DFT results

r2SCAN gives hexagonal tungsten trioxide [P6, #168] a shear modulus of elasticity of 48 GPa and a Young's modulus of elasticity of 129 GPa.
r2SCAN gives orthorhombic Ca₃As₂F₄ [Pmm2, #25] a shear modulus of elasticity of 37 GPa and a Young's modulus of elasticity of 94 GPa.
PBEsol gives orthorhombic lead antimonate [Ima2, #46] a shear modulus of elasticity of 68 GPa and a Young's modulus of elasticity of 172 GPa.
r2SCAN predicts that Be2AlF7 [R-3] has a shear modulus of elasticity of 29 GPa and a Young's modulus of elasticity of 66 GPa.
r2SCAN+rVV10 predicts that C16 copper dialuminide has a shear modulus of elasticity of 45 GPa and a Young's modulus of elasticity of 119 GPa. Experiment gives it a shear modulus of 41.4 GPa (4.2 K, ultrasonic pulse-echo) and a Young's modulus of 105 GPa (body-centred tetragonal).
r2SCAN+rVV10 predicts that monoclinic CoWTe₄ [P2₁/m, #11] has a shear modulus of elasticity of 22 GPa and a Young's modulus of elasticity of 57 GPa.
r2SCAN+U gives Pb2CrVO7F [P21] a shear modulus of elasticity of 19 GPa and a Young's modulus of elasticity of 50 GPa.
r2SCAN predicts that monoclinic Li₂AsP [P2₁/c, #14] has a shear modulus of elasticity of 24 GPa and a Young's modulus of elasticity of 60 GPa.
r2SCAN gives hexagonal Mg₆GaGe₂ [P6̄2m, #189] a shear modulus of elasticity of 29 GPa and a Young's modulus of elasticity of 75 GPa.
r2SCAN gives cubic MnIr₂Se₄ [Fd3̄m, #227] a shear modulus of elasticity of 39 GPa and a Young's modulus of elasticity of 102 GPa.
r2SCAN gives monoclinic Cu₂Ta₄O₁₁ [C2/c, #15] a shear modulus of elasticity of 47 GPa and a Young's modulus of elasticity of 130 GPa.
r2SCAN+rVV10 gives rhombohedral AlSnGeSb [R3m, #160] a shear modulus of elasticity of 33 GPa and a Young's modulus of elasticity of 83 GPa.
r2SCAN+rVV10 predicts that monoclinic Ag₂In₂Te₃Se [C2, #5] has a shear modulus of elasticity of 13 GPa and a Young's modulus of elasticity of 37 GPa.
r2SCAN+rVV10 gives rhombohedral Ga₃GeTe₂ [R3m, #160] a shear modulus of elasticity of 16 GPa and a Young's modulus of elasticity of 42 GPa.
r2SCAN predicts that L21 Fe₂TiSi has a shear modulus of elasticity of 171 GPa and a Young's modulus of elasticity of 419 GPa.
r2SCAN+rVV10 gives rhombohedral La₃Ac₄Po₈ [R3̄m, #166] a shear modulus of elasticity of 22 GPa and a Young's modulus of elasticity of 56 GPa.
r2SCAN predicts that triclinic Ca₃Ag₄I₁₀ [P1̄, #2] has a shear modulus of elasticity of 5 GPa and a Young's modulus of elasticity of 13 GPa.
PBEsol gives Sc3ZrON3 [Pm-3m] a shear modulus of elasticity of 167 GPa and a Young's modulus of elasticity of 403 GPa.
r2SCAN gives hexagonal Al₅Nb₃O₁₂ [P6₃/m, #176] a shear modulus of elasticity of 135 GPa and a Young's modulus of elasticity of 331 GPa.
r2SCAN+U predicts that K2Ti4O9 [P21/m] has a shear modulus of elasticity of 27 GPa and a Young's modulus of elasticity of 72 GPa.
r2SCAN gives MgBe13Te14 [P3] a shear modulus of elasticity of 38 GPa and a Young's modulus of elasticity of 93 GPa.
r2SCAN+rVV10 predicts that trigonal Pt₂HfS₆ [P3̄1m, #162] has a shear modulus of elasticity of 14 GPa and a Young's modulus of elasticity of 38 GPa.
r2SCAN+rVV10 gives monoclinic sodium antimonite [Cc, #9] a shear modulus of elasticity of 21 GPa and a Young's modulus of elasticity of 54 GPa.
r2SCAN+rVV10 gives chalcopyrite MgSnSb₂ a shear modulus of elasticity of 18 GPa and a Young's modulus of elasticity of 47 GPa.
r2SCAN predicts that rhombohedral SrAlGeO₃(BO₃) [R3̄, #148] has a shear modulus of elasticity of 59 GPa and a Young's modulus of elasticity of 154 GPa.
r2SCAN+rVV10 predicts that tetragonal ZrIr₂CdBi₂ [I4̄2d, #122] has a shear modulus of elasticity of 39 GPa and a Young's modulus of elasticity of 106 GPa.
r2SCAN+rVV10 predicts that Mg3CdPo4 [P-43m] has a shear modulus of elasticity of 11 GPa and a Young's modulus of elasticity of 30 GPa.
r2SCAN+rVV10 predicts that rhombohedral ZnGaAl₂ [R3m, #160] has a shear modulus of elasticity of 22 GPa and a Young's modulus of elasticity of 61 GPa.
r2SCAN predicts that PbFCl-type lanthanum fluorosulfide has a shear modulus of elasticity of 47 GPa and a Young's modulus of elasticity of 122 GPa.
r2SCAN gives hexagonal Sc₇B₈O₃ [P6̄m2, #187] a shear modulus of elasticity of 160 GPa and a Young's modulus of elasticity of 375 GPa.
r2SCAN predicts that Fe5CoB2 [I-4m2] has a shear modulus of elasticity of 131 GPa and a Young's modulus of elasticity of 326 GPa.
r2SCAN+U gives monoclinic Ni₅O₈ [C2/m, #12] a shear modulus of elasticity of 63 GPa and a Young's modulus of elasticity of 160 GPa.